compound & symmetry & case & measured & method & remark & result \\
\hline
SnMoSe$_4$ & - & nanosheet & - & DFT-PBE & - & electron work function 5.31 eV \\
TaNb$_2$MoCo$_8$ & R3m, rhombohedral & +2% (0001) biaxial strain & - & MACE-MPA-0 (machine-learned potential) & - & volume per atom 12.9 Å³/atom \\
ordered In$_{0.75}$Ga$_{0.25}$Se & Cmmm, orthorhombic & +3% [001] uniaxial strain, lateral dimensions fixed & - & rev-vdW-DF2 & - & DOS within ~0.2 eV of E$_F$ 0.377 states/eV per atom \\
LiRuGa$_2$ & Fm$\bar{3}$m, cubic & - & volume = 14.03 Å³/atom (diffraction) & SevenNet-l3i5 (machine-learned potential) & - & volume per atom 14.0 Å³/atom \\
W$_3$TaS$_4$Se$_4$ & P3m1, trigonal & - & - & DFT (LDA) & doubtful & DOS within ~0.4 eV of E$_F$ 0.196 states/eV per atom \\
ordered Cd$_{0.5}$Zn$_{0.5}$S & Ima2, orthorhombic & -4.5% (100) biaxial strain & - & PET-OMat-S+D3(BJ) (machine-learned potential) & - & energy relative to the unstrained structure 28.79 meV per atom; mean in-plane normal stress in the tension-positive convention -4.465 GPa \\
theta-Al$_2$O$_3$ & C2/m, monoclinic & - & Al2O3 (R-3c): band gap = 8.8 eV & DFT-PBE & - & calculated minimum vertical band gap 4.732 eV \\
CoNiSi4 & P4/mmm & -0.75% uniaxial strain along [100] & - & GFN1-xTB (tight binding) & - & volume per atom 14.1 Å³/atom \\
SnI2 & - & sheet & - & vdW-DF-cx & - & E$_{form}$ -0.89 eV atom⁻¹ \\
ordered HgS$_{0.5}$Se$_{0.5}$ & P$\bar{4}$m2, tetragonal & at the lattice parameters of Cd$_2$SSe & - & rev-vdW-DF2 & without LO-TO splitting & highest optical phonon frequency at Γ 230 cm⁻¹ \\
B2 CoFe & - & -1% (001) biaxial strain & unstrained CoFe (wairauite, Pm-3m): density = 8.2 g/cm³ & DFT-PBEsol & - & D$_{calc}$ 8.764 g/cm3; nearest-neighbor distance averaged over all atoms 2.418 Å; shortest Fe–X distance (X in the first shell) 2.418 Å; d$_{max}$ from Fe to its first coordination shell 2.418 Å; strain perpendicular to the (001) plane 1.191 % \\
AlBN$_2$ & Amm2, orthorhombic & - & - & PBE+D4 & - & calculated minimum vertical band gap 2.758 eV \\
CuGaI$_4$ & P2/m, monoclinic & - & CuGaI4 (I-4): volume = 35.91 Å³/atom (diffraction) & PBE+D3(BJ) & - & volume per atom 30.4 Å³/atom \\
MnP-type IrSi & Pnma, orthorhombic & - & formation enthalpy = -134 kJ/mol (298 K) & LAK & doubtful: it includes the strain energy of another functional's geometry & E$_{form}$ -0.70 eV atom⁻¹ \\
NbSi$_2$C$_3$ & P3m1, trigonal & - & - & MACE-MPA-0 (machine-learned potential) & - & volume per atom 11.9 Å³/atom \\
MnFeNi$_2$ & Pmmm, orthorhombic & +1.5% (010) biaxial strain & - & MEAM (force field) & - & energy relative to the unstrained structure 3.244 meV per atom; mean in-plane normal stress in the tension-positive convention 2.932 GPa \\